[r²SCAN+rVV10] trigonal magnesium orthosilicate (P-3m1, No. 164), Na atom occupying a Mg lattice site (Na_{Mg}) (site 1 of 2), 1 in every 12 substituted: computed largest gap near EF = 5.488 eV, computed electronic gap between occupied and empty levels = 0.000 eV [experiment: undoped Mg2SiO4 (Pnma): optical gap = 8.4 eV (optical absorption and reflectivity)]
[WC] monoclinic Al4 As3 In1 Sb2 (C2, No. 5), Si atom occupying an Al lattice site (Si_{Al}) (next to 2 As and 2 Sb), 1 in every 12 substituted: computed largest gap near EF = 0.885 eV, computed electronic gap between occupied and empty levels = 0.000 eV
[DD-r²SCANH] two-layer pseudowollastonite (CaSiO3) (C2/c), Cu substituting for Ca (site 2 of 2), 1 in 6 (remark: doubtful): computed largest gap near EF = 7.338 eV
[DFT-r2SCAN] tetragonal Ni4 Sb4 Ti1 Zr2 (I-42m, No. 121), P atom occupying a Sb lattice site (P_{Sb}) (site 1 of 2), 1 in every 12 substituted: computed largest gap near EF = 0.685 eV, computed electronic gap between occupied and empty levels = 0.685 eV
[DFT-HSE06] triclinic Al2 Fe3 Si3 (P-1, No. 2), Sn atom occupying a Si lattice site (Sn_{Si}) (11-fold site), with 8.33% tin: computed largest gap near EF = 0.914 eV, computed electronic gap between occupied and empty levels = 0.914 eV [experiment: undoped Al2 Fe3 Si3 (P-1): band gap = 0.18 eV (polycrystal, Arrhenius plot of resistivity)]
[DFT-HSE06] orthorhombic C7 Si6 Ti1 (Imm2, No. 44), Ge atom occupying a Si lattice site (Ge_{Si}) (site 1 of 3), with 8.33% germanium: computed largest gap near EF = 1.956 eV, computed electronic gap between occupied and empty levels = 1.956 eV
[B3LYP] TlCr5S8 (C2/m), neutral S vacancy (site 2 of 4), 28-atom cell (remark: not the ground state; doubtful: the k-mesh, or the interpolation on it, may be too coarse): computed largest gap near EF = 0.677 eV, computed electronic gap between occupied and empty levels = 0.677 eV
[HSEsol] monoclinic ordered Cd0.4Zn0.6Se (Cm, No. 8), Fe atom occupying a Zn lattice site (Fe_{Zn}) (site 1 of 2), 1 in every 9 substituted: computed largest gap near EF = 1.733 eV, computed electronic gap between occupied and empty levels = 1.733 eV, total magnetization of the cell = 4 μB, largest local spin magnetic moment μ_spin = 3.548 μB
[DFT-HSE06] thortveitite-type indium disilicate, B atom occupying a Si lattice site (B_{Si}), 1 in every 8 substituted: computed largest gap near EF = 2.435 eV, computed electronic gap between occupied and empty levels = 2.435 eV, total magnetization of the cell = 1 μB, largest local spin magnetic moment μ_spin = 0.652 μB
[DFT-HSE06] tetragonal Hg2 Se3 Te1 Zn2 (P-4m2, No. 115): computed largest gap near EF = 0.558 eV, computed electronic gap between occupied and empty levels = 0.558 eV
[B3PW91] CaGe2O5 (Pbam), In substituting for Ge (6-fold site), 1 in 8: computed largest gap near EF = 3.378 eV, total magnetization of the cell = 1 μB, largest local spin magnetic moment μ_spin = 0.279 μB
[DFT-HSE06] Rb4KI5 (Immm), neutral K-on-Rb antisite (site 2 of 2), 30-atom cell: computed largest gap near EF = 4.785 eV, computed electronic gap between occupied and empty levels = 4.785 eV
[GW (G₀W₀@r²SCAN)] cubic calcium fluoride (Fm-3m, No. 225), Hf atom occupying a Ca lattice site (Hf_{Ca}), 1 in every 8 substituted: computed largest gap near EF = 7.976 eV, computed electronic gap between occupied and empty levels = 1.847 eV [experiment: undoped CaF2 (fluorite, Fm-3m): band gap = 12.0 eV]
[r²SCAN+rVV10] orthorhombic Ga4 In1 Te7 (Pmn2_1, No. 31), Cd atom occupying a Ga lattice site (Cd_{Ga}) (site 2 of 2), 1 in every 8 substituted: computed largest gap near EF = 0.552 eV, computed electronic gap between occupied and empty levels = 0.184 eV
[PBEsol+D3(BJ)] hexagonal Ag1 Al2 Au1 O4 (P-6m2, No. 187): computed largest gap near EF = 0.504 eV, computed electronic gap between occupied and empty levels = 0.504 eV
[DD-r²SCANH] In2GeSiO7 (Cm): computed largest gap near EF = 5.808 eV, computed electronic gap between occupied and empty levels = 5.808 eV